First-principles data

Formula	Symmetry	System	Functional	Result	measured
ErNbO4	I-4m2	-	r2SCAN meta-GGA	DOS near E_F (about ±0.2 eV) 0.879 states/eV per atom; spin polarization near the Fermi level -100 %; max. atomic spin moment m_s 2.904 μ_B	-
VSTe	P-3m1	at the lattice parameters of MoSTe	PBE+D3(BJ)	DOS near E_F (about ±0.2 eV) 0.501 states/eV per atom; spin polarization near the Fermi level -27.11 %; max. atomic spin moment m_s 0.699 μ_B	-
β-NiAl	-	-	r2SCAN meta-GGA	DOS near E_F (about ±0.2 eV) 0.400 states/eV per atom; Fermi-surface average of v_F 7.555 10⁵ m/s; arithmetic mean of the Voigt and Reuss shear moduli 84.19 GPa; E_VRH 219.2 GPa; C11 239.4 GPa; C12 157.1 GPa	shear modulus 76 GPa, Young's modulus 184 GPa (B2, 298 K), C11 199 GPa, C12 143.2 GPa (single crystal)
Ti2PtNiSi4	Pm	-	WC	DOS near E_F (about ±0.2 eV) 0.605 states/eV per atom	-